Computed values

| Crystal | Space group | Case | observed | Functional | Result |
|---|---|---|---|---|---|
| Si2TcY2 | C2/m | - | - | r²SCAN | volume 20.2 Å³ per atom |
| Ba2CdO6Te | Fm-3m | - | - | derived from a calculation of effective masses (r2SCAN on HSE06's structure, without spin-orbit coupling) | ratio of the heavier carrier's mean mass to the lighter one's in r2SCAN 9.46 |
| Cl6Cu3Ho | R3 | - | - | r²SCAN | energy of formation -1.37 eV per atom |
| MgZn5O6 | P31m | carriers: electrons | - | PBEsol, with the gap widened to HSE06's | electronic permittivity with the gap widened to HSE06's 3.7; static permittivity with the gap widened to HSE06's 8.4 |
| cubic perovskite BaF3Li | - | - | shear modulus 45.9 GPa (Voigt average of measured elastic constants) | r²SCAN | shear modulus 49 GPa; Young's modulus 123 GPa |
| Na2LuScO4 | P2/m | - | - | HSE | calculated band gap 5.81 eV |
| SrBe2Si2 | I4/mmm | - | - | GGA-PBEsol | net moment 0.00 μB per atom |
| AuO8Se2Tl | C2/m | - | - | r2SCAN+rVV10 | calculated gap's slope with the logarithm of the volume 4.21 eV; gap's slope with pressure -134.8 meV per GPa; calculated least direct gap's slope with the logarithm of the volume 4.30 eV |